At the GGA-PBEsol level, PtPdGeSi [P2_1] (remark: doubtful: it includes the strain energy of another functional's geometry) shows a formation energy of -0.42 eV/atom. According to DFT-LDA, CoAg [P3m1] (ISPIN = 1) (remark: doubtful: it includes the strain energy of another functional's geometry) has an energy relative to the ferromagnetic start of 225.3 meV per Co atom. According to GGA-PBEsol, ZrTaSi4 [F222] ([001] axis strained uniaxially by +2%) has a longest distance from Zr to its first shell of neighbours of 3.305 Å and a mean transverse strain of -0.397 %. According to GGA-PBE, a 2D sheet of CrCl3 has an electron affinity of 4.92 eV. According to GGA-PBEsol, CdZnSSe [Pmm2] (1.5 GPa) has a hole mass (harmonic mean over directions) of 0.242 m_e. According to PET-MAD-S 1.6 (machine-learned potential), HfZrW2Mo2 [Imm2] (remark: without LO-TO splitting) has a highest zone-center phonon of 287 cm-1. At the r²SCAN level, hcp Ti (ε_biax = +1% in the (0001) plane) shows a calculated band gap of 0.00 eV. When unstrained Ti (P63/mmc) is measured, the band gap is 0 eV (a metal, no gap). According to DFT-LDA, 4H-Ag [P63/mmc] (started as P63/mmc) has a volume of 16.1 Å³/atom. Experimentally, it has a volume of 18.04 Å³/atom (diffraction). According to GGA-PBEsol, Cs2VPbI6 [Fm-3m] (remark: without LO-TO splitting) has a highest zone-center phonon of 179 cm-1. At the GGA-PBE level, HfSnGe2O8 [I-4] (remark: doubtful: it includes the strain energy of another functional's geometry) shows a formation energy of -2.00 eV/atom. At the MACE-MPA-0 (machine-learned potential) level, In3Al2P5 [Imm2] (remark: without LO-TO splitting) shows a highest zone-center phonon of 414 cm-1. At the r²SCAN level, MoAl2 [P4/mmm] (-0.75% biaxial strain in the (001) plane) (remark: without LO-TO splitting) shows a highest zone-center phonon of 390 cm-1. According to GGA-PBE, a 2D sheet of GaTe has a calculated smallest direct gap of 1.699 eV. According to GGA-PBEsol, LiNbO3 [R3c] (at 12 GPa) has a calculated smallest direct gap of 3.703 eV. As measured, LiNbO3 (R3c) at ambient pressure has a smallest direct gap of 4.3 eV (single crystal, 298 K, direct transition). According to SevenNet-0 (machine-learned potential), TiVP2 [Imm2] (ε_biax = +2.4% in the (010) plane) has an energy relative to the unstrained cell of 8.754 meV/atom and a mean in-plane stress, positive in tension of 3.966 GPa. According to revPBE, YZnPb [Imma] has a density of states within about 0.2 eV of the Fermi level of 0.719 states/eV per atom.